First-principles data

We ran r2SCAN+U on silver nickel oxide (space group R-3m, rhombohedral) and found that its V/N is 11 Å3/atom. When EuNbN2 (space group R-3m) is calculated with DFT-PBE, the V/N is 13 Å3/atom. We ran r2SCAN+U on Cs2MoO8P2 (space group Pba2, orthorhombic) and found that its V/N is 17 Å3/atom. When silver copper selenide (space group P2_12_12_1, orthorhombic) is calculated with r2SCAN+rVV10, the V/N is 19 Å3/atom. Experiment gives AgCuSe (Pmmn) a volume of 17.57 Å³/atom (diffraction). We ran DFT-PBE on NiAs-type ScTe (space group P63/mmc) and found that its V/N is 26 Å3/atom. When Ce2U5O13 (space group R-3m) is calculated with r2SCAN+U, the V/N is 14 Å3/atom. We ran DFT-PBEsol on FeZr2Sc6 (space group I4/mmm, tetragonal) and found that its V/N is 21 Å3/atom. We ran r2SCAN+rVV10 on rubidium tetrafluorozincate (space group Pnma, orthorhombic) and found that its V/N is 18 Å3/atom. When ReNiSbO6 (space group P4_2nm, tetragonal) is calculated with DFT (r2SCAN), the V/N is 11 Å3/atom. We ran r2SCAN+U on Pd12Mn6Na5O36 (space group P2/m, monoclinic) and found that its V/N is 14 Å3/atom. When TiBaLi2Se4 (space group Fddd, orthorhombic) (no spin) is calculated with DFT-PBE, the V/N is 27 Å3/atom. When ordered K1.5Na0.5SnO3 (space group C2/m, monoclinic) is calculated with r2SCANh, the V/N is 14 Å3/atom.